Computed values

compound, space group, case, observed, functional, remark, result
monoclinic Cl3 Ga1, C2/m, -, -, rVV10, -, unit-cell edge length a 11.874 Å; lattice parameter b 6.781 Å; c-axis lattice parameter 6.889 Å; unit cell parameter beta 125.07 °
wurtzite MgTe, P63mc, -, "formation enthalpy -208 kJ/mol (wurtzite (B4), 298 K)", r2SCANh, -, formation energy from the elements -1.11 eV/atom
CsCl-type TiFe, -, -, -, BLYP, -, bulk modulus B 179 GPa
CsYHgSe3, Cmcm, -, -, vdW-DF-cx, -, formation energy from the elements -1.28 eV/atom
monoclinic Mn1 O4 W1, P2/c, geometry optimized at the r²SCAN+U level, -, G₀W₀@r2SCAN, -, theoretical band gap E_g 3.16 eV
PbVO3Cl, Pnma, -, -, r2SCAN0, -, formation energy from the elements -2.09 eV/atom
rhombohedral Cd1 Cl2, R3̄m, -, -, PBEsol, without LO-TO splitting, highest Γ-point phonon frequency 217 cm^-1
Tl3TaS4, I-43m, -, -, r2SCAN+D3, -, formation energy from the elements -0.80 eV/atom
hexagonal Mn1 O3 Y1, P6₃cm, -, "ordered moment 3.24 μB (hexagonal, for Mn, 6 K, neutron powder diffraction)", BLYP, -, spin contribution to the Mn magnetic moment 3.03 μ_B
K2NiF4-type Sr₂RuO₄, -, -, -, revPBE, -, bulk modulus B 122 GPa
CaB4O7, P21/c, -, "formation enthalpy -798.8 kcal/mol (single crystal, 298 K)", LAK, -, formation energy from the elements -2.77 eV/atom
monoclinic Mn3 S12 Sb4 Sm2, C2/m, based on the r2SCAN crystal structure, optical gap 1.5 eV, B3LYP, 4f levels left out, theoretical band gap E_g 2.10 eV
orthorhombic Cs2 Hg1 Se8 Sn3, P2₁2₁2₁, -, "a = 7.92, b = 12.666, c = 18.538 Å (293 K, diffraction, on the paper's own axes)", vdW-DF2, -, unit-cell edge length a 8.281 Å; lattice parameter b 13.259 Å; c-axis lattice parameter 19.408 Å
monoclinic Te3 Tl2, Cc, -, -, HSE06+D3, -, unit-cell edge length a 11.813 Å; lattice parameter b 6.543 Å; c-axis lattice parameter 10.121 Å; unit cell parameter beta 123.39 °
Cl1 Na1, -, -, volume 22.43 Å³/atom (diffraction), MS2, -, cell volume per atom 21.8 Å³ per atom
hexagonal Hf5 Sn3, P6₃/mcm, -, "a = 8.36, c = 5.71 Å (D8_8)", BEEF-vdW, -, unit-cell edge length a 8.448 Å; c-axis lattice parameter 5.733 Å